Benchmark for pyrite FeS2 (Pa-3)

### Grüneisen parameter at 300 K
| source | value | notes |
|---|---|---|
| lab | 1.47 | 298 K, from measured expansion, compressibility, heat capacity |
| lab | 1.5 | at normal volume (V/V0 = 1) |
| PET-OMAD-S (machine-learned potential) | 1.593 | calculated |
| DFT (PBEsol) | 1.498 | calculated |

### Static dielectric constant
| source | value | notes |
|---|---|---|
| lab | 24.11 | - |
| lab | 26.31 | infrared reflectivity oscillator fit |
| HSE06+D3 | 10.9 | calculated |
| r²SCAN+rVV10 | 18.6 | calculated |
| r²SCAN+D3 | 18.6 | calculated |
| DFT (PBE) | 27.1 | calculated |
| revPBE+D3 | 25.8 | calculated |
| DFT (PBEsol) | 28 | calculated |
| HSE06 hybrid DFT | 10.4 | calculated |
| revPBE | 26.9 | calculated |
| PBE0 | 10.1 | calculated |
| r²SCAN0 | 8.44 | calculated |
| HSEsol | 11.4 | calculated |
| r2SCAN meta-GGA | 18.5 | calculated |
| RPBE | 26.7 | calculated |
| r²SCAN+D4 | 18.6 | calculated |

### Lattice thermal conductivity at 300 K
| source | value | notes |
|---|---|---|
| lab | 38.9 W/(m K) | thermal conductivity, pyrite, single crystal, 295 K |
| lab | 38 W/(m K) | thermal conductivity, 273 K |
| lab | 47.8 W/(m K) | thermal conductivity, single crystal, 295 K |
| lab | 40 W/(m K) | thermal conductivity, polycrystal, 300 K |
| PET-MAD-S 1.6 (machine-learned potential) | 34.17 W/(m K) | calculated |
| Boltzmann equation in r²SCAN | 42.59 W/(m K) | calculated |
| r2SCAN meta-GGA | 42.91 W/(m K) | calculated |
| PET-OMat-S (machine-learned potential) | 44.74 W/(m K) | calculated |
| DFT (PBEsol) | 49.35 W/(m K) | calculated |

### Cohesive energy
| source | value | notes |
|---|---|---|
| lab | 1152.1 kJ/mol, or 3.9802 eV per atom | 298.15 K, atomisation enthalpy at 298 K |
| lab | 3.92 eV per atom | pyrite |
| r2SCAN meta-GGA | 4.03 eV/atom | calculated |
| RPA, on the r²SCAN structure | 3.8 eV/atom | calculated |
| DFT (PBE) | 4.2 eV/atom | calculated |
| r²SCAN+rVV10 | 4.26 eV/atom | calculated |
| the RPA on formation and cohesion (on r²SCAN's orbitals) | 3.8 eV/atom | calculated |
| diffusion Monte Carlo, on the r²SCAN structure | 3.17 eV/atom | calculated |

### Poisson's ratio
| source | value | notes |
|---|---|---|
| lab | 0.137 | pyrite |
| lab | 0.15 | pyrite, isotropic polycrystalline average |
| r2SCAN meta-GGA | 0.14 | calculated |
| DFT (PBE) | 0.163 | calculated |
| HSE06 hybrid DFT | 0.111 | calculated |
| AM05 | 0.171 | calculated |
| PET-MAD-S 1.6 (machine-learned potential) | 0.185 | calculated |
| MS2 | 0.125 | calculated |
| optB86b-vdW | 0.167 | calculated |
| rVV10 | 0.164 | calculated |
| DFT (PBEsol) | 0.175 | calculated |
| PBE0 | 0.11 | calculated |
| vdW-DF-cx | 0.171 | calculated |
| PET-OMAD-S (machine-learned potential) | 0.196 | calculated |
| DFT-LDA | 0.177 | calculated |
| BLYP | 0.155 | calculated |

### Thermal expansion at 300 K
| source | value | notes |
|---|---|---|
| lab | 8.78 10⁻⁶/K | cubic, 298 K, X-ray camera |
| lab | 9.25 10⁻⁶/K | 283 to 338 K, precision X-ray powder diffraction |
| lab | 8.3 10⁻⁶/K | 283 to 338 K, precision X-ray powder diffraction |
| lab | 9.1 10⁻⁶/K | pyrite, 313 K |
| DFT (PBEsol) | 7.213 10⁻⁶/K | calculated |
| PET-OMAD-S (machine-learned potential) | 8.552 10⁻⁶/K | calculated |